Simulation summary

Q: What does hybrid DFT (HSE06) give for InTeS (space group Cmcm, orthorhombic) (at 4.5 GPa) (remark: without LO-TO splitting)?
A: The top zone-centre optical mode is 269 cm⁻¹.

Task: estimate the DFT (r2SCAN) result for HfRh2Ni (space group P4/mmm) (remark: without LO-TO splitting).
Answer: top zone-centre optical mode 227 cm⁻¹

Q: What does hybrid DFT (HSE06) give for Cu2ZrBi2 (space group P-3m1, trigonal) (remark: without LO-TO splitting)?
A: The top zone-centre optical mode is 201 cm⁻¹.

Q: What does EAM (force field) give for Ta2W4Mo (space group R-3m, rhombohedral) (+1.6% [0001] uniaxial strain, lateral dimensions fixed) (remark: without LO-TO splitting)?
A: The top zone-centre optical mode is 213 cm⁻¹.

Q: What does SevenNet-0 (machine-learned potential) give for ScIn2AlN4 (space group Pmm2) (remark: without LO-TO splitting)?
A: The top zone-centre optical mode is 578 cm⁻¹.

Task: estimate the r2SCAN+D3(BJ) result for HfSn2Se6 (space group C2/m, monoclinic) (remark: without LO-TO splitting).
Answer: top zone-centre optical mode 243 cm⁻¹

Q: What does DFT (PBEsol) give for zinc germanium dinitride (space group R3m, rhombohedral) (remark: without LO-TO splitting)?
A: The top zone-centre optical mode is 767 cm⁻¹.
In the lab, ZnGeN2 (Pna21) shows a highest zone-centre phonon of 785.9 cm⁻¹ (single crystal, polarized micro-Raman).

Q: What does vdW-DF2 give for HgZn3SeTe3 (space group R3m, rhombohedral) (remark: without LO-TO splitting)?
A: The top zone-centre optical mode is 185 cm⁻¹.

Task: estimate the SevenNet-l3i5 (machine-learned potential) result for Ta2Ni3Ir (space group R-3m, rhombohedral) (at the lattice parameters of Ta2CoNi3) (remark: without LO-TO splitting).
Answer: top zone-centre optical mode 413 cm⁻¹

Task: estimate the DFT (PBEsol) result for omega-phase titanium (uniaxial strain ∥ [1-100]: +1.2%) (remark: without LO-TO splitting).
Answer: top zone-centre optical mode 223 cm⁻¹

Q: What does DFT (PBEsol) give for Sn2AsI (space group R-3m, rhombohedral) (remark: without LO-TO splitting)?
A: The top zone-centre optical mode is 137 cm⁻¹.

Q: What does DFT (PBEsol) give for ordered Hf0.25Ti0.75C (space group Pm-3m, cubic) (remark: without LO-TO splitting)?
A: The top zone-centre optical mode is 677 cm⁻¹.

Q: What does DFT (PBEsol) give for Al5C3N (space group P6_3mc, hexagonal) (under biaxial strain of +2% in the (0001) plane) (remark: without LO-TO splitting)?
A: The top zone-centre optical mode is 865 cm⁻¹.
Experimentally, unstrained Al5C3N (P63mc) has a highest zone-centre phonon of 855 cm⁻¹ (powder, Raman backscattering).

Task: estimate the r2SCAN+D3(BJ) result for Bi2Sb2S3Se3 (space group R3m) (remark: without LO-TO splitting).
Answer: top zone-centre optical mode 265 cm⁻¹

Task: estimate the DFT (PBEsol) result for Mg3BN3 (space group P4/mmm) (remark: without LO-TO splitting).
Answer: top zone-centre optical mode 1741 cm⁻¹

Task: estimate the hybrid DFT (HSE06) result for V4C3 (space group C2/m, monoclinic) (remark: without LO-TO splitting).
Answer: top zone-centre optical mode 746 cm⁻¹